When kyawthuite (BiSbO4) [C2/c] is calculated with HSEsol (remark: the highest polar mode's), the frequency of the q = 0 transverse optical mode is 733 1/cm.
When anti-ReO3 cuprous nitride is calculated with revPBE, the ΔE_f is 0.3 eV atom⁻¹. Experiment gives it a formation enthalpy of 18 kcal/mol (298 K).
We ran r2SCAN+rVV10 on Pt3Li2B [P4_332, no. 212] and found that its cohesive energy per atom is 5.22 eV atom⁻¹.
We ran r2SCAN+rVV10, corrected for spin-orbit coupling on PbVO5SeF [Pbca, no. 61] and found that its calculated bandgap is 2.9 eV. In experiments on PbVO5SeF (orthorhombic), the band gap is 2.69 eV.
When Mo10Ag6O33 [P-1, no. 2] is calculated with revPBE+D3 (remark: D3 may have made this false), the ion-clamped dielectric constant is 5.18.
When tetragonal diplatinum silicide is calculated with HSE06, the lattice constant a is 3.933 Å and the lattice parameter c is 5.955 Å. Experimentally, it has a = 3.93, c = 5.91 Å (tetragonal).
We ran r2SCAN+D3 on MgO (magnesia) [Fm-3m, no. 225] and found that its ΔE_f is -3.0 eV atom⁻¹. Experimentally, it has a formation enthalpy of -601.7 kJ/mol (298 K, Kubaschewski thermochemical tables).
When NaBO2 (sodium metaborate) [R-3c, no. 167] is calculated with r2SCAN+D3, the calculated minimum direct band gap is 5.01 eV.
When hexagonal close-packed magnesium metal is calculated with optB86b-vdW, the atomic volume is 23 Å³ per atom. When it is measured, the volume is 23.79 Å³/atom (diffraction).
When Heusler SnTiCo2 is calculated with BEEF-vdW, with its ensemble's spread, the ΔE_f is -0.3 eV atom⁻¹. In experiments on it, the formation enthalpy is -154 kJ/mol (powder, 298 K, high-temperature direct synthesis calorimetry).
We ran RPBE on δ-molybdenum mononitride [P6_3mc, no. 186] and found that its elastic tensor component C33 is 693 GPa, its elastic tensor component C44 is 236 GPa and its elastic tensor component C66 is 168 GPa.
When TiOBr (titanium(III) oxybromide) [Pmmn, no. 59] is calculated with BLYP (remark: it relaxed far from the starting structure), the spin magnetic moment of Ti is 0.63 Bohr magnetons.
We ran r²SCAN on Magnéli phase V5O9 [P-1] and found that its lattice constant b is 6.985 Å, its lattice parameter c is 8.366 Å, its β is 74.98 degrees and its angle between the a and b axes is 70.57 degrees. Measurements on it find a = 5.467, b = 7.007 Å (X-ray diffraction, on the paper's own axes).
We ran revPBE+D3 on URu2Si2 [I4/mmm] and found that its lattice constant a is 4.088 Å and its lattice parameter c is 9.425 Å. Experimentally, it has a = 4.124, c = 9.582 Å (ThCr2Si2 type).
When wurtz-stannite MgCu2SiS4 is calculated with r2SCAN+rVV10, the ΔE_f is -0.8 eV atom⁻¹.
When wolframite indium orthotantalate is calculated with rev-vdW-DF2, the ΔE_f is -2.5 eV atom⁻¹.
When SnAu2K2S4 [P-1, no. 2] is calculated with B3LYP, the lattice constant a is 8.179 Å, the lattice constant b is 11.220 Å, the lattice parameter c is 11.001 Å, the unit-cell parameter α is 50.72 degrees, the β is 66.25 degrees and the angle between the a and b axes is 55.83 degrees.
We ran r2SCAN+D3 on rocksalt silver monofluoride and found that its atomic volume is 15 Å³ per atom. Experiment gives it a volume of 14.89 Å³/atom (diffraction).
We ran revPBE on C15 Cr2Nb and found that its net spin moment is 0.0 μ_B/atom.
We ran PBE0 on TiCo2Si [Fm-3m, no. 225] and found that its atomic volume is 12 Å³ per atom.
When VCo3 [P63/mmc] is calculated with RPBE, the net spin moment is 0.5 μ_B/atom.
We ran r²SCAN on Tl2Te3 (dithallium tritelluride) [Cc, no. 9] and found that its cohesive energy per atom is 2.40 eV atom⁻¹.
We ran r²SCAN on bütschliite K2CaC2O6 and found that its lattice constant a is 5.381 Å and its lattice parameter c is 17.994 Å. In experiments on K2CaC2O6 (R-3m), a = 5.38, c = 18.12 Å (X-ray diffraction).
When CuSiO3·H2O [R-3] is calculated with LDA, the bulk elastic modulus is 100 GPa.